When CaY3Zr2N6 (C2/m) is calculated with r²SCAN+rVV10+SOC, the calculated band gap is 0.00 eV. We ran HSE on Sr2CaBN3 (P4/mmm) and found that its calculated band gap is 1.75 eV. We ran HSE06+D3(BJ) on a 2D sheet of 2H-VSe2 (2L) (remark: doubtful) and found that its calculated band gap is 0.57 eV. When the (0001) surface of Mg2PdAl (P63/mmc) (8.6 Å film) is calculated with HSE, the calculated band gap is 0.00 eV. We ran HSE on Nb3MoAl2C2 (P3m1) and found that its calculated band gap is 0.00 eV. When CaNi2In2 (C2/m) is calculated with HSE12s, the calculated band gap is 0.00 eV. When ordered Cd0.5Zn0.5S (P3m1) is calculated with HSE, the calculated band gap is 2.57 eV. We ran r²SCAN+D3(BJ) on Sc5S2 (C2/c) and found that its calculated band gap is 0.00 eV. When the (001) surface of Ru5AuGa6 (Immm) (12.7 Å film) is calculated with HSE, the calculated band gap is 0.00 eV. We ran HSE on the (100) facet of YHf2Zr3N6 (C2/m) (film 13.7 angstroms in thickness) and found that its calculated band gap is 0.00 eV. We ran optB88-vdW on the (100) facet of BaAuIn2Ge (I4mm) (film 9.3 angstroms in thickness) and found that its calculated band gap is 0.00 eV. We ran HSE on the (001) facet of GdVO3 (Pnma) (film 10.5 angstroms in thickness) (remark: not the ground state; doubtful) and found that its calculated band gap is 2.06 eV. When a slab model of the (10-10) surface of PbSnS2 (roughly 8 Å in thickness, a {211} face of the cubic parent, outermost lead substituted with strontium) is calculated with HSE, the calculated band gap is 0.91 eV. When the (110) facet of LiZrRhSn (F-43m) (film 4.5 angstroms in thickness) is calculated with HSE, the calculated band gap is 0.60 eV. We ran r²SCAN+rVV10 on CuAg3Mo2Te8 (F222) (remark: doubtful: the gap is so narrow that the bands may be crossed or inverted) and found that its calculated band gap is 0.12 eV. When Rh4Cu (R-3m) is calculated with HSE12s, the calculated band gap is 0.00 eV. When the (110) facet of YMnAu4 (P4/mmm) (film 7.5 angstroms in thickness) is calculated with HSE, the calculated band gap is 0.00 eV. We ran GGA-PBEsol on the (100) facet of Ti2Pt2In (P4/mbm) (film 11.0 angstroms in thickness) and found that its calculated band gap is 0.00 eV. When the (001) facet of Y2Nb2C3 (C2/m) (film 10.9 angstroms in thickness) is calculated with HISS+SOC, the calculated band gap is 0.00 eV. We ran r²SCAN on the (110) surface of B19 TiPt (Pmma) (5.9 Å film) and found that its calculated band gap is 0.00 eV. We ran HSE on the (100) facet of SrLaSi3 (Cmcm) (film 9.0 angstroms in thickness) and found that its calculated band gap is 0.00 eV. When the (010) facet of ZrGe (Cmcm) (film 20.1 angstroms in thickness) is calculated with HSEsol+SOC, the calculated band gap is 0.00 eV. Measurements on bulk ZrGe (Pnma) find a band gap of 0 eV (metallic, no gap). We ran RS-DDH on ordered Mg0.2Zn0.8Se0.2Te0.5S0.3 (Pm) and found that its calculated band gap is 1.75 eV. We ran GW (G0W0@r²SCAN) on CuMnGaS3 (P1) and found that its calculated band gap is 1.38 eV. We ran r²SCAN+rVV10 on the (100) surface of KNaCdSnS4 (I-4) (10.5 Å film) and found that its calculated band gap is 2.39 eV. We ran B3LYP on In3TeF7 (Cm) and found that its calculated band gap is 3.47 eV. When MgLaCu2Al (I-4m2) is calculated with HSEsol, the calculated band gap is 0.00 eV. We ran HSE on the (101) facet of Hf3Ge2 (P4/mbm) (film 4.9 angstroms in thickness) and found that its calculated band gap is 0.00 eV. Experiment gives bulk Hf3Ge2 (P4/mbm) a band gap of 0 eV (metallic, no gap). When the (100) facet of Ga8Al3 (C2/m) (film 8.5 angstroms in thickness) is calculated with r²SCAN+SOC, the calculated band gap is 0.00 eV. We ran GGA-PBEsol on the (100) facet of Sc5SiSe4 (I4/m) (film 8.6 angstroms in thickness) and found that its calculated band gap is 0.00 eV. We ran HSE on the (101) facet of AgTlI2 (I4/mcm) (film 11.1 angstroms in thickness) and found that its calculated band gap is 2.96 eV. We ran GGA-PBEsol on the (010) surface of Li2ZrO3 (Cmmm) (14.2 Å film) and found that its calculated band gap is 3.59 eV. Experimentally, bulk Li2ZrO3 (C2/c) has a smallest direct gap of 5.5 eV (powder, UV-vis diffuse reflectance).